First-principles data

As measured, unstrained Cr0.25Pt0.75 (Pm-3m) has a saturation moment per atom of 0.63 μB (spontaneous magnetization). When L12 CrPt3 ((110)-plane biaxial strain: +3%) is calculated with WC, the magnetization M is 0.68 μ_B/atom.
We ran HSE06 on TiPt2CoGe2 in P-6m2 (at 3 GPa) and found that its magnetization M is 0.35 μ_B/atom.